Computed values

- CsNaPdH2 [I4mm], -1.5% biaxial strain in the (001) plane: DFT-LDA volume 20 Å³/atom
- CaPb$_{2}$SnTe$_{4}$ [P2/m], +2.4% strain applied along the [001] axis: WC volume 33 Å³/atom
- MnPd$_{2}$PtO$_{6}$ [Cmmm]: HSE06 hybrid DFT volume 11 Å³/atom
- VW$_{2}$N$_{3}$ [R32]: PET-MAD-S 1.6 (machine-learned potential) volume 10 Å³/atom
- LaVO4 [I41/a], at 1.5 GPa: r2SCAN meta-GGA volume 13 Å³/atom [measured: LaVO4 (P21/c) at ambient pressure: volume 13.90 Å³/atom (293 K, diffraction)]
- CaPb$_{4}$S$_{5}$ [I4/m]: GGA-PBEsol volume 25 Å³/atom
- Ge$_{11}$Si$_{5}$ [P3m1]: GGA-PBEsol volume 22 Å³/atom
- Zn$_{2}$SeS [Cm]: r2SCAN meta-GGA volume 21 Å³/atom
- Li3Cl2At [Imm2]: OFR2 volume 24 Å³/atom
- AuCu4In3 [Pmm2]: HISS+SOC volume 18 Å³/atom
- HfTiZr2S6Se2 [Cm]: r2SCAN+D3(BJ) volume 23 Å³/atom
- ZrCl3Br [Pmn21]: MACE-MPA-0+D3(BJ) (machine-learned potential) volume 35 Å³/atom
- Ti3Os [Immm]: GGA-PBEsol volume 15 Å³/atom
- RuAl$_{2}$ [Fddd], ε$_{biax}$ = -1% in the (001) plane: GGA-PBEsol volume 14 Å³/atom
- Ga4NP2Sb [P3m1], -2% uniaxial strain along [1-100]: HISS volume 19 Å³/atom
- Zr$_{2}$MoAu [Fm-3m], ε$_{biax}$ = +3% in the (001) plane: PET-OMat-S (machine-learned potential) volume 20 Å³/atom
- CaY$_{2}$InO [P4/mmm]: SevenNet-0 (machine-learned potential) volume 22 Å³/atom
- Zr$_{4}$V$_{2}$C$_{3}$ [P31m]: HSE06 hybrid DFT volume 15 Å³/atom
- Mg$_{2}$IrCu$_{3}$ [R-3m]: HSE06 hybrid DFT volume 15 Å³/atom
- Sc$_{3}$Pt$_{2}$Al [Immm]: r2SCAN meta-GGA volume 19 Å³/atom
- hcp Ir [P63/mmc]: r2SCAN meta-GGA volume 14 Å³/atom [measured: Ir (Fm-3m): volume 14.15 Å³/atom (diffraction)]
- indium gallium aluminum nitride (InGaAl2N4) [P3m1]: GGA-PBEsol volume 12 Å³/atom
- GaAl4As4Sb [I-4m2]: LAK volume 25 Å³/atom
- SrZnSn [P6$_{3}$/mmc]: r2SCAN meta-GGA volume 28 Å³/atom
- Zn$_{5}$S$_{4}$Se [R3m]: Stillinger-Weber (force field) volume 20 Å³/atom
- MnFe$_{2}$Co$_{3}$ [P4/mmm], ε$_{biax}$ = -2.4% in the (110) plane: HISS volume 12 Å³/atom
- CaPb$_{2}$WO$_{6}$ [C2/m]: r2SCAN meta-GGA volume 14 Å³/atom
- CaLaCu [Cmcm]: GGA-PBEsol volume 29 Å³/atom
- Ga$_{2}$InSbTe$_{6}$ [Cm]: r2SCAN+D3(BJ) volume 31 Å³/atom
- TiNb$_{4}$AlC$_{2}$ [P-6m2]: GGA-PBEsol volume 15 Å³/atom
- Cd4SSeTe2 [P3m1]: Stillinger-Weber (force field) volume 30 Å³/atom
- Sr3Sc4O9 [R-3]: MACE-MPA-0 (machine-learned potential) volume 14 Å³/atom